First-principles data

## In2Ga5AlP8 [P3m1]
HSE06 results
calculated max. energy gap near E_F: 1.549 eV
calculated HOMO-LUMO gap: 1.549 eV

## Ba2 O6 Sb1 Sc1 [No. 225], P dopant on an O site, 1-in-24 replacement
HSE06 results
calculated max. energy gap near E_F: 2.204 eV
calculated HOMO-LUMO gap: 0.850 eV
net spin magnetic moment per cell: 1 μ_B
maximum atom-resolved spin moment: 0.351 μ_B
measured: undoped Ba2 O6 Sb1 Sc1 (Fm-3m): band gap = 4.2 eV (powder, diffuse reflectance)

## Ga2 In2 S3 Se1, 2D form
LDA results
calculated max. energy gap near E_F: 1.700 eV
calculated HOMO-LUMO gap: 1.700 eV

## C6 Si5 Ti1 [No. 146], In dopant on a Ti site, 1-in-4 replacement
HSE06 results
calculated max. energy gap near E_F: 1.935 eV
calculated HOMO-LUMO gap: 0.607 eV
net spin magnetic moment per cell: 1 μ_B
maximum atom-resolved spin moment: 0.236 μ_B

## chalcopyrite CuAlSe2 [I-42d]
HSE06 results
calculated max. energy gap near E_F: 2.299 eV
calculated HOMO-LUMO gap: 2.299 eV
measured: band gap = 2.67 eV (direct)

## As2 Cs2 Ni1 [No. 15]
HSE12s results
remark: doubtful: the step to a band edge, which was taken from another method's bands, may not hold here
calculated max. energy gap near E_F: 1.888 eV
calculated HOMO-LUMO gap: 1.888 eV

## ScInN2 [P-4m2], neutral In-on-Sc antisite, 32-atom cell
HSE06 results
calculated max. energy gap near E_F: 2.303 eV
calculated HOMO-LUMO gap: 2.303 eV

## Cu1 F6 Rh1 [No. 148], neutral H in an interstitial position, 32 atoms per supercell
r²SCAN-L results
calculated max. energy gap near E_F: 1.377 eV
calculated HOMO-LUMO gap: 0.000 eV

## ScOBr, neutral Sc-on-Br antisite in a sheet, 24-atom cell
HSE06 results
calculated max. energy gap near E_F: 2.655 eV
net spin magnetic moment per cell: 2 μ_B
maximum atom-resolved spin moment: 0.837 μ_B

## CaPbF6 [Fm-3m], V substituting for Pb, 1 in 4
HSE06 results
remark: doubtful
calculated max. energy gap near E_F: 3.142 eV

## Cd2 S3 Te1 Zn2 [No. 6]
HSE12 results
calculated max. energy gap near E_F: 1.934 eV
calculated HOMO-LUMO gap: 1.934 eV

## Br1 Cs2 Hf1 I5 [No. 107], neutral I antisite on the Hf site, 36 atoms per supercell
r²SCAN results
calculated max. energy gap near E_F: 0.882 eV
calculated HOMO-LUMO gap: 0.485 eV

## Cd5 Mg2 S1 Te6 [No. 8], Br dopant on a Te site (site 5 of 6), 1-in-12 replacement
GGA-PBEsol results
calculated max. energy gap near E_F: 0.702 eV
calculated HOMO-LUMO gap: 0.000 eV

## Ti2Si3C5 [Imm2]
HSE06 results
calculated max. energy gap near E_F: 1.589 eV
calculated HOMO-LUMO gap: 1.589 eV

## Cu1 Ga14 Te19 [No. 146]
HSE06 results
calculated max. energy gap near E_F: 0.858 eV
calculated HOMO-LUMO gap: 0.000 eV

## Cs2ZnS2 [Ibam], neutral O interstitial, 30-atom cell
r²SCAN results
calculated max. energy gap near E_F: 2.998 eV
calculated HOMO-LUMO gap: 2.998 eV

## Cd2 In1 O8 Sc3 [No. 8], neutral O monovacancy (site 8 of 8), 28 atoms per supercell
HSE06 results
calculated max. energy gap near E_F: 2.772 eV
calculated HOMO-LUMO gap: 2.772 eV

## Cs1 Li1 Mg1 S2 [No. 119], neutral Cs monovacancy, 25 atoms per supercell
HSE06 results
calculated max. energy gap near E_F: 4.187 eV
calculated HOMO-LUMO gap: 0.165 eV
net spin magnetic moment per cell: 1 μ_B
maximum atom-resolved spin moment: 0.163 μ_B

## GaAl5As3Sb3 [Pm]
MGGAC results
calculated max. energy gap near E_F: 1.667 eV
calculated HOMO-LUMO gap: 1.667 eV

## K1 S2 Tb1 [No. 166]
PBE0 results
remark: doubtful
calculated max. energy gap near E_F: 3.719 eV

## ScBi2S4Br [C2/m], I substituting for Br, 1 in 6
TPSS results
calculated max. energy gap near E_F: 1.889 eV
calculated HOMO-LUMO gap: 1.889 eV

## Bi2FeAlO6 [R-3]
r²SCAN+rVV10 results
remark: not the ground state
calculated max. energy gap near E_F: 1.485 eV
calculated HOMO-LUMO gap: 1.485 eV

## scrutinyite (lead dioxide), Se dopant on a Pb site, 1-in-8 replacement
HSE06 results
calculated max. energy gap near E_F: 1.234 eV
calculated HOMO-LUMO gap: 1.234 eV
measured: undoped PbO2 (β, P42/mnm): optical gap = 1.7 eV

## Cd4 Hg1 Se1 Te4 [No. 82], As dopant on a Te site, 1-in-12 replacement
GGA-PBEsol results
calculated max. energy gap near E_F: 0.281 eV
calculated HOMO-LUMO gap: 0.000 eV